formula  space group  system  method  remark  result  measured
palladium sulfide (PdS)  P42/mmc, no. 131  -  PET-OMAD-S (machine-learned potential)  -  G_VRH 17.90 GPa; Young's modulus (Voigt–Reuss–Hill average) 50.81 GPa; single-crystal elastic constant C11 137.1 GPa; single-crystal elastic constant C12 53.98 GPa; single-crystal elastic constant C13 112.7 GPa; single-crystal elastic constant C33 228.0 GPa  -
cubic indium phosphide  F-43m, no. 216  -  PBEsol  -  bulk modulus 67 GPa  bulk modulus = 71 GPa (from measured elastic constants)
Zn2STe  P-4m2, no. 115  -  PBEsol  -  cell volume per atom 23.3 Å³/atom  -
hcp Mg  P63/mmc  -  PET-MAD-S 1.6 (machine-learned potential)  -  cell volume per atom 22.8 Å³/atom  volume = 23.24 Å³/atom (diffraction)
γ-TiAl  P4/mmm  -  LDA  -  lowest optical phonon frequency at Γ (imaginary shown as negative) 275.0 cm-1  -
Al2NbTa  Fm-3m, no. 225  -  PET-OMat-S (machine-learned potential)  doubtful: the cell is unstable against strain in DFT  single-crystal elastic constant C11 -18.61 GPa; single-crystal elastic constant C12 224.4 GPa; single-crystal elastic constant C44 40.82 GPa  -
titanium (Ti)  P6/mmm, no. 191  at 4 GPa  PBEsol  -  a-axis lattice constant 4.466 Å; lattice constant c 2.772 Å; mass density 4.980 g/cm³; average nearest-neighbor distance 2.643 Å; d_min(Ti–first shell) 2.578 Å; longest Ti–neighbour distance in the first coordination sphere 2.927 Å  Ti (P6/mmm) at ambient pressure: a = 4.62, c = 2.829 Å (300 K, X-ray diffraction); Ti (P63/mmc) at ambient pressure: density = 4.5 g/cm³ (298 K)
B2AsN  P-4m2, no. 115  -  r2SCAN  -  mass density 4.795 g/cm³; average nearest-neighbor distance 1.783 Å; a-axis lattice constant 2.991 Å; lattice constant c 4.279 Å; mean N-site bond distance (CN = 4) 1.719 Å  -
SrAs  P-62m  -  PET-OMAD-S (machine-learned potential)  -  bulk modulus 41 GPa  -
AlInScN3  P3m1, no. 156  -  LDA  -  single-crystal elastic constant C33 463.0 GPa; single-crystal elastic constant C44 119.8 GPa; VRH Poisson's ratio 0.252; longitudinal sound velocity v_l (polycrystalline) 8.208 km/s; speed of sound (shear waves, polycrystal) 4.730 km/s; Debye temperature Θ_D from the average sound velocity 716.5 K  -
rock-salt CaO  Fm-3m  at 4 GPa  PET-OMAD-S (machine-learned potential)  without LO-TO splitting  highest phonon wavenumber at q = 0 (without LO–TO splitting) 293 cm-1  CaO (Fm-3m) at ambient pressure: highest zone-centre phonon = 311 cm⁻¹
Sr2ZnN2  I4/mmm  at 10 GPa  PBE+D4  -  theoretical smallest valence-to-conduction band gap at the same k-point 0.877 eV  -